First-principles data

According to HSE, zinc-blende BN (uniaxially strained by +2.4% along [001], zero transverse strain) has a computed direct band gap of 10.31 eV. When BN (hexagonal (layered), P63/mmc) is measured, the smallest direct gap is 6.42 eV (film, 300 K, photocurrent excitation spectroscopy). At the GGA-PBEsol level, GeSi5 in P3m1 (at 1 GPa) shows a computed direct band gap of 1.408 eV.